{"compound": "Hf2 Ni1 Ru1", "space_group": "Fm-3m, No. 225", "system": "(110) face, 6.8 Å thick", "method": "PBE", "work function Φ [eV]": 4.12}
{"compound": "1T-NiTe2", "space_group": "P-3m1, No. 164", "system": "(10-10) face, 6.7 Å thick", "method": "PBE", "work function Φ [eV]": 4.91, "lab value": "NiTe2 (P-3m1): work function 4.5 eV (single crystal, (0001) face, 300 K, low-energy cutoff in two-photon photoemission)"}